[HSE06] Ag3TiF7 in R3m: calculated band gap = 3.35 eV
[HSE06] MnBeZn2S4 in I-42m, on the lattice of MgBeZn2S4: calculated band gap = 3.38 eV
[HSE06] Cs2NaCrI6 in P-3m1: calculated band gap = 1.95 eV
[HSE06] Pt3AgCu4 in Pmm2, -2% [010] uniaxial strain: calculated band gap = 0.00 eV
[r2SCAN] Mo3IrN in Pm-3m, at the lattice parameters of Cr3IrN: calculated band gap = 0.00 eV
[r2SCAN50] Be2SnGePAs3 in P1, at 1 GPa: calculated band gap = 3.30 eV
[HSE06] CrAl in P4/nmm: calculated band gap = 0.00 eV
[PBE0] lithium thiogallate in Pmn2_1: calculated band gap = 3.33 eV [experiment: LiGaS2 (Pna21): band gap = 3.93 eV (300 K, optical absorption)]